Computed values

CoSb2-type RhP2 was studied in HSE06, where its calculated bandgap equals 0.87 eV. Experimentally, it has a band gap of 1.0 eV (298 K, one-figure value compiled from Landolt-Börnstein).

Zn2BO3Br [R-3c, no. 167] was studied in HSE06, where its calculated bandgap equals 4.77 eV.

Al3Cu2SbTe4 [I-4m2, no. 119] was studied in HSE06, where its calculated bandgap equals 1.49 eV.

ZnCuCsF6 [Imma, no. 74] was studied in PBE, where its calculated bandgap equals 0.36 eV.